{"compound": "AlBN2", "space_group": "Pmc21", "system": "at p = 6 GPa", "method": "DFT-r2SCAN", "lattice constant a [Å]": 2.802, "b [Å]": 4.973, "c [Å]": 4.523, "theoretical density [g/cc]": 3.468, "average nearest-neighbor distance [Å]": 1.648, "shortest bond length from Al to its first coordination sphere [Å]": 1.823}
{"compound": "V3Mo2", "space_group": "Fmmm", "method": "DFT-r2SCAN", "lattice constant a [Å]": 4.319, "b [Å]": 4.306, "c [Å]": 15.14, "theoretical density [g/cc]": 8.130, "average nearest-neighbor distance [Å]": 2.623, "average distance between Mo and its 8 nearest neighbours [Å]": 2.634}
{"compound": "Sn2Nb2O7", "space_group": "C2/m", "method": "DFT-r2SCAN", "lattice constant a [Å]": 8.042, "b [Å]": 7.209, "c [Å]": 5.434, "theoretical density [g/cc]": 5.655, "average nearest-neighbor distance [Å]": 1.927, "conventional unit cell angle β [°]": 93.94}
{"compound": "Ti4In2CO", "space_group": "P-3m1", "method": "DFT-r2SCAN", "lattice constant a [Å]": 3.102, "c [Å]": 14.07, "theoretical density [g/cc]": 6.363, "average nearest-neighbor distance [Å]": 2.329}
{"compound": "CoNiAg", "space_group": "I4mm", "method": "DFT-r2SCAN", "lattice constant a [Å]": 2.662, "c [Å]": 10.98, "theoretical density [g/cc]": 9.622, "average nearest-neighbor distance [Å]": 2.477}
{"compound": "Ca4N2ClI", "space_group": "P-6m2", "system": "at p = 2 GPa", "method": "DFT-HSE06", "lattice constant a [Å]": 3.689, "c [Å]": 13.74, "theoretical density [g/cc]": 3.595, "average nearest-neighbor distance [Å]": 2.606, "shortest bond length from Ca to its first coordination sphere [Å]": 2.444, "longest Ca–neighbour distance in the first coordination sphere [Å]": 2.445}
{"compound": "Ag5Cu", "space_group": "P-3m1", "method": "DFT-r2SCAN", "lattice constant a [Å]": 2.874, "c [Å]": 13.75, "theoretical density [g/cc]": 10.18, "average nearest-neighbor distance [Å]": 2.777}
{"compound": "Ba2SiS4 (barium thiosilicate)", "space_group": "Ama2", "method": "DFT-r2SCAN", "lattice constant a [Å]": 10.15, "b [Å]": 10.66, "c [Å]": 7.409, "theoretical density [g/cc]": 3.572, "average nearest-neighbor distance [Å]": 2.384, "observed": "Ba2SiS4 (orthorhombic, Pnma): density = 3.88 g/cm³ (direct density measurement)"}
{"compound": "Ag5Si", "space_group": "Amm2", "method": "DFT-PBEsol", "lattice constant a [Å]": 4.586, "b [Å]": 8.555, "c [Å]": 4.966, "theoretical density [g/cc]": 9.673, "average nearest-neighbor distance [Å]": 2.801, "average distance between Si and its 12 nearest neighbours [Å]": 2.830}
{"compound": "Nb3B4", "space_group": "Immm", "method": "DFT-r2SCAN", "lattice constant a [Å]": 3.145, "b [Å]": 3.302, "c [Å]": 14.10, "theoretical density [g/cc]": 7.304, "average nearest-neighbor distance [Å]": 2.071, "observed": "a = 3.137, b = 3.305, c = 14.82 Å (diffraction, on the paper's own axes), density = 7.333 g/cm³ (D7b, orthorhombic, calculated from the unit cell)"}
{"compound": "Zr2SnS5Se", "space_group": "P3m1", "system": "at p = 2 GPa", "method": "r2SCAN+D3(BJ)", "lattice constant a [Å]": 3.657, "c [Å]": 17.12, "theoretical density [g/cc]": 4.528, "average nearest-neighbor distance [Å]": 2.567, "shortest bond length from Se to its first coordination sphere [Å]": 2.671, "longest Se–neighbour distance in the first coordination sphere [Å]": 2.671}
{"compound": "1T-tin diselenide", "system": "uniaxial [1-100] strain of +1.5%", "method": "r2SCAN+D3(BJ)", "lattice constant a [Å]": 3.865, "c [Å]": 6.195, "theoretical density [g/cc]": 5.785, "average nearest-neighbor distance [Å]": 2.711, "shortest bond length from Sn to its first coordination sphere [Å]": 2.711, "longest Sn–neighbour distance in the first coordination sphere [Å]": 2.733, "observed": "unstrained SnSe2 (P-3m1): a = 3.81, c = 6.14 Å (single crystal); unstrained SnSe2 (trigonal, P-3m1): density = 6.01 g/cm³"}